Q: What does DFT (PBEsol) give for In₃As₂Sb (P3m1) (+0.75% uniaxial strain along [11-20])?
A: The V/N is 30.4 Å³/atom.

Q: What does PET-OMAD-S+D3(BJ) (machine-learned potential) give for Ba₂STe (R3̄m)?
A: The V/N is 35.0 Å³/atom.

Task: estimate the PBEsol+D3 result for CuSbI₄ (P2/m).
Answer: V/N 32.9 Å³/atom

Task: estimate the RPBE result for Cd₃CTe (Pmmm).
Answer: density of states N(E) averaged over approximately EF ± 0.2 eV 0.267 states/eV per atom

Q: What does HSE06 hybrid DFT give for Ba₂ZrTiO₆ (barium zirconium titanium oxide) (Fm3̄m)?
A: The calculated bandgap is 3.95 eV.
Experiment gives Ba2ZrTiO6 (alloy, Pm-3m) a band gap of 3.3 eV (diffuse reflectance).

Q: What does PBE+D4 give for B2 AuZn (Pm3̄m) (+1.5% shear strain between [001] and [110]) (remark: doubtful: the differences between the cells may be largely numerical noise or rounding; without LO-TO splitting)?
A: The top zone-centre optical mode is 171 1/cm.

Task: estimate the r²SCAN+rVV10 result for a 2D sheet of GeSe (+0.75% biaxial strain in its plane).
Answer: EA 3.45 eV

Q: What does PET-MAD-S 1.6 (machine-learned potential) give for Sc₃RuC₄ (scandium ruthenium carbide) (Immm) (-1% biaxial strain in the (001) plane)?
A: The E_strained − E_unstrained is 2.507 meV per atom and the average in-plane stress (σxx + σyy)/2 (tensile > 0) is -3.561 GPa.

Task: estimate the r²SCAN+D4 result for spinel ZnIn₂O₄.
Answer: softest optical mode frequency at q = 0 (negative if unstable) 79.30 1/cm

Task: estimate the HSE06@PBE result for MgGa2S2Se2 (C2).
Answer: calculated lowest direct band-gap energy E_dir 3.238 eV

Q: What does r2SCAN meta-GGA give for Lu₃VO₇ (lutetium vanadium oxide) (C222₁)?
A: The magnetic moment is 0.00 μ_B/atom.

Task: estimate the MACE-MPA-0 (machine-learned potential) result for KMo₂O₄ (potassium molybdenum oxide) (Fd3̄m) (remark: not the ground state).
Answer: softest optical mode frequency at q = 0 (negative if unstable) -132.4 1/cm